DFT results

We ran r2SCAN shifted to the HSE06 gap on Ag3PO4 (space group P-43n) and found that its refractive index at long wavelengths is 1.95, its electronic permittivity is 3.80, its refractive index at 589 nm is 2.01, its onset of direct absorption at 1 per μm is 3.00 eV, its theoretical onset above band gap is 1.23 eV and its onset of direct absorption at 10 per μm is 5.00 eV. Experiment gives Ag3PO4 (P-43n) a refractive index of 1.975 (powder, at 589 nm, grain immersion in index oils). When C-type AlO₉P₃ (space group Cc) is calculated with r2SCAN, the electrons per atom (filled shells, Al 3p) is 0.8, the band centre from the valence band top (filled shells, Al 3p) is -5.45 eV, the electrons per atom (filled shells, P 3p) is 1.1, the band centre from the valence band top (filled shells, P 3p) is -5.93 eV, the electrons per atom (filled shells, O 2p) is 5.1 and the band centre from the valence band top (filled shells, O 2p) is -3.01 eV. When CrGe₃Ti₄ (space group I4/mcm) is calculated with r2SCAN, the electrons per atom (filled shells, Ti 3d) is 3.0, the band centre from the Fermi level (filled shells, Ti 3d) is -1.61 eV, the electrons per atom (filled shells, Cr 3d) is 5.1, the band centre from the Fermi level (filled shells, Cr 3d) is -2.21 eV, the electrons per atom (filled shells, Ge 4s) is 1.4 and the band centre from the Fermi level (filled shells, Ge 4s) is -9.28 eV. When K₃S₁₀V₅ (space group P1) is calculated with r2SCAN, the mean electron effective mass is 4.80 electron masses.